Computed values

Crystal & Symmetry & System & lab value & Theory & Result \\
\hline
CaVS3 & P4mm & spins alternating (001) planes & - & DFT-LDA & highest spin magnetic moment among all atomic sites 1.105 μB \\
PbMnPtO4 & Pbam & - & - & r2SCAN meta-GGA & highest spin magnetic moment among all atomic sites 4.490 μB \\
MoZrTiS6 & - & sheet & - & HSE06 hybrid DFT & highest spin magnetic moment among all atomic sites 1.803 μB \\
olivine LiFePO4 & - & +1% (001) biaxial strain, out-of-plane dimension fixed & unstrained LiFePO4 (olivine, orthorhombic, Pnma): ordered moment 4.09 μB (for Fe, quoted from earlier work) & DFT (PBEsol) & highest spin magnetic moment among all atomic sites 3.588 μB; E_strained − E_unstrained 1.152 meV per atom; mean in-plane stress σ∥ (positive = tensile) 2.345 GPa \\
MnSnCl6 & R3 & - & - & r2SCAN meta-GGA & highest spin magnetic moment among all atomic sites 4.405 μB \\
Na2Cr2B2O7 & P21/m & - & - & PBE+U & highest spin magnetic moment among all atomic sites 2.960 μB \\
Sr2RuSnO6 & P4/mmm & at 5 GPa & - & HSE06 hybrid DFT & highest spin magnetic moment among all atomic sites 1.473 μB \\
VTaO4 & R-3m & in the LuTaO4 lattice & - & DFT (PBE) & highest spin magnetic moment among all atomic sites 1.957 μB \\